Calculated properties

Calculations on ordered GeSe0.5Te0.5 in R3m, rhombohedral with DFT-LDA yield a bulk modulus B_0 of 44 GPa. Experiment gives GeSe0.5Te0.5 (alloy, R3m) a bulk modulus of 43 GPa (synchrotron powder XRD in a diamond anvil cell). Calculations on HfTi2Ag3 in P4/mmm with GGA-PBEsol yield a bulk modulus B_0 of 127 GPa. With GGA-PBEsol, we obtain for YInSi2O7 in C2, monoclinic a bulk modulus B_0 of 146 GPa. With GGA-PBEsol, we obtain for ordered Ga0.5Al0.5P0.75Sb0.25 in Cm, monoclinic a bulk modulus B_0 of 75 GPa. With GGA-PBEsol, we obtain for ordered Ge1.5Sn1.5C in Cm, monoclinic a bulk modulus B_0 of 81 GPa. With PET-OMat-S (machine-learned potential), we obtain for Sc2HfZnN in P4/mmm, tetragonal a bulk modulus B_0 of 119 GPa. Calculations on SrAuCuGe2 in I-4m2, tetragonal with GGA-PBEsol yield a bulk modulus B_0 of 82 GPa. Calculations on ZrZnGe2 in P4/nmm, tetragonal with HSE yield a bulk modulus B_0 of 112 GPa. Calculations on TaNbAs2 in Pc with GGA-PBEsol yield a bulk modulus B_0 of 184 GPa. With GGA-PBEsol, we obtain for CoBiSe in Pmn2_1, orthorhombic a bulk modulus B_0 of 109 GPa. Calculations on Ga6ScAlO12 in R-3, rhombohedral with GFN1-xTB (tight binding) yield a bulk modulus B_0 of 130 GPa. Calculations on V2ZnPd5 in I4/mmm, tetragonal with SevenNet-l3i5 (machine-learned potential) yield a bulk modulus B_0 of 161 GPa. With GGA-PBEsol, we obtain for ZrRhBi in F-43m, cubic a bulk modulus B_0 of 137 GPa. With MACE-MPA-0 (machine-learned potential), we obtain for Rb2BaSn2Te4 in C2/m, monoclinic a bulk modulus B_0 of 14 GPa. With PET-OMAD-S (machine-learned potential), we obtain for ordered AlSb0.4As0.6 in Cm, monoclinic a bulk modulus B_0 of 59 GPa. With rVV10, we obtain for PtSBr2 in P2_1/m, monoclinic a bulk modulus B_0 of 25 GPa. Calculations on CsPN2 in Fd-3m, cubic with GGA-PBEsol yield a bulk modulus B_0 of 174 GPa. Calculations on CsSnO6I in P312 with GGA-PBEsol yield a bulk modulus B_0 of 49 GPa. With PET-MAD-S 1.6 (machine-learned potential), we obtain for Y2CdCu in P4/mmm, tetragonal a bulk modulus B_0 of 62 GPa. With PET-OMat-S (machine-learned potential), we obtain for Sr2PdAgP2 in P-6m2, hexagonal a bulk modulus B_0 of 62 GPa. With SevenNet-0 (machine-learned potential), we obtain for MgTi2Cr in P4/mmm a bulk modulus B_0 of 116 GPa. Calculations on AgCd2AlSe4 in I-42m, tetragonal with GGA-PBEsol yield a bulk modulus B_0 of 56 GPa. Calculations on RbTlSiSe3 in P1, triclinic with GGA-PBEsol yield a bulk modulus B_0 of 13 GPa. Calculations on TaNbMoSi6 in P2, monoclinic with GGA-PBEsol yield a bulk modulus B_0 of 200 GPa. Calculations on GaAlPN in Pmm2, orthorhombic with GGA-PBEsol yield a bulk modulus B_0 of 121 GPa. Calculations on BaIrGe2 in R-3m, rhombohedral with GGA-PBEsol yield a bulk modulus B_0 of 85 GPa. Calculations on Sn2HfSiO8 in Cmm2 with GGA-PBEsol yield a bulk modulus B_0 of 219 GPa. With r²SCAN, we obtain for Ca2CdO3 in P-3m1, trigonal a bulk modulus B_0 of 126 GPa. With GGA-PBEsol, we obtain for ZrPdNiSi2 in I-4m2, tetragonal a bulk modulus B_0 of 180 GPa. With PET-OMAD-S (machine-learned potential), we obtain for AgSbSe in Pnma, orthorhombic a bulk modulus B_0 of 44 GPa. With GGA-PBEsol, we obtain for dicadmium stannate in C2/m, monoclinic a bulk modulus B_0 of 81 GPa. Calculations on PbMgC2O6 in R-3, rhombohedral with HISS yield a bulk modulus B_0 of 92 GPa.